CsAuO in Cmcm by r2SCAN -> density 6.223 g/cm³, mean distance to the nearest neighbour 2.339 Å, lattice constant a 5.810 Å, lattice constant b 10.69 Å, lattice constant c 5.943 Å, mean distance from the O site to its 2 nearest neighbours 2.019 Å; vs observed: CsAuO (tetragonal, KAgO type, I-4): density = 7.21 g/cm³ (X-ray)
DyPtBi in F-43m by HSE06 -> computed band gap 0.00 eV
Cd4Hg2S3TeSe2 in Cm by Stillinger-Weber (force field) -> volume 27.2 Å³/atom
Rb2ZrCl2I4 in C2/m, under biaxial strain of +0.5% in the (001) plane by HSE06 -> computed smallest direct gap 3.003 eV, energy relative to the unstrained cell 0.205 meV/atom, mean in-plane stress, positive in tension 0.085 GPa
ordered LiMg0.5Zn0.5H3 in R3, at a pressure of 6 GPa by r2SCANh -> volume 7.9 Å³/atom
ordered W0.25Mo0.75N in P-3m1 by N12 -> volume 9.8 Å³/atom
ordered SnSe0.75S0.25 in Cm by PBEsol -> lowest optical phonon at the zone centre (negative if imaginary) 17.46 cm⁻¹
BaPtSb2 in P2/m by HSE06 -> density of states within about 0.2 eV of the Fermi level 0.113 states/eV per atom, shear modulus (Hill average) 25.01 GPa, Young's modulus (Hill average) 63.85 GPa, Poisson's ratio (Hill average) 0.277, longitudinal speed of sound in a polycrystal 3.158 km/s, transverse speed of sound in a polycrystal 1.755 km/s
ordered In0.4Ga0.4Al0.2P in I-4m2 by PBEsol -> static dielectric constant 12.8
ZrGeO4 in Cmmm, -0.75% uniaxial strain along [100] by HSE06+BSE -> refractive index at 589 nm with excitons 2.141
Ag3PdNi in P2/m, at 4 GPa by EAM (force field) -> volume 15.1 Å³/atom
RbK4F5 in C2/m by evGW0@PBEsol -> computed band gap 10.23 eV
Ca2BiIO6 in R3 by SevenNet-0 (machine-learned potential) (remark: without LO-TO splitting) -> highest zone-center phonon frequency 662 cm-1
InGaS3 in Cmc21, -1% [100] uniaxial strain by r2SCAN+D3(BJ)-ATM -> energy relative to the unstrained cell 0.731 meV/atom, uniaxial stress, positive in tension -1.054 GPa
V2Ru in P4/mmm by HSE06 -> volume 13.0 Å³/atom
CuBiS2 in R-3m by PBEsol -> computed smallest direct gap 1.308 eV; vs observed: CuBiS2 (Pnma): band gap = 1.65 eV
MnFe2Pd in I4/mmm by MACE-MPA-0 (machine-learned potential) (remark: not the ground state; doubtful: it relaxed to a cell whose proportions differ from the given one's by over 8%) -> elastic constant C44 99.00 GPa, Poisson's ratio (Hill average) 0.272, longitudinal speed of sound in a polycrystal 5.329 km/s, transverse speed of sound in a polycrystal 2.984 km/s, elastic Debye temperature 420.5 K
VRu2Mg in Fm-3m, at a pressure of 10 GPa by r2SCAN (remark: without LO-TO splitting) -> highest zone-center phonon frequency 386 cm-1
Sc4SiSe3 in I4/mmm, -2% [100] uniaxial strain by PBEsol (remark: without LO-TO splitting) -> highest zone-center phonon frequency 369 cm-1
NaRbK2OI2 in I4mm by PBEsol (remark: without LO-TO splitting) -> highest zone-center phonon frequency 340 cm-1
SnGeSi4 in I-4m2 by GLLB-SC -> computed band gap 0.58 eV
Hf6N2O in P-31m, at a pressure of 7.5 GPa by AM05 -> volume 14.3 Å³/atom
WMoRuPt in Pmmm, lattice parameters set to NbMoRuPt values by LDA -> computed band gap 0.00 eV
Pb2AlNbO6 in I4/m by RPA@r2SCAN (remark: doubtful: it includes the strain energy of another functional's geometry) -> formation energy -2.36 eV/atom
CuNi5B6 in Cm by r2SCAN -> density 6.620 g/cm³, mean distance to the nearest neighbour 1.899 Å, lattice constant a 4.806 Å, lattice constant b 8.312 Å, lattice constant c 5.535 Å, β of the conventional cell 106.8 °
LiRbTe in F-43m by WC (remark: without LO-TO splitting) -> highest zone-center phonon frequency 143 cm-1
ordered Ta2.5Nb0.5C2 in P4/m by r2SCAN -> density 14.42 g/cm³, mean distance to the nearest neighbour 2.317 Å, lattice constant a 6.184 Å, lattice constant c 3.148 Å, mean distance from Nb to its 4 nearest neighbours 2.379 Å, mean distance from Ta to its 4 nearest neighbours 2.372 Å
InB2P3 in P3m1 by WC -> density of states within about 0.2 eV of the Fermi level 0.213 states/eV per atom
lead(II,IV) oxide (Pb3O4) in P21/c by LDA -> computed smallest direct gap 2.352 eV
Ti3Pt in Pm-3n, at a pressure of 1.5 GPa by SevenNet-0 (machine-learned potential) -> volume 15.9 Å³/atom; vs observed: Ti3Pt (Pm-3n) at ambient pressure: volume = 15.91 Å³/atom (diffraction)
Tl3TaS4 in I-43m by r2SCAN -> formation energy -0.84 eV/atom
SrOCl in C2/m, on the lattice of CaOCl by r2SCAN+D3(BJ) -> lowest optical phonon at the zone centre (negative if imaginary) 89.39 cm⁻¹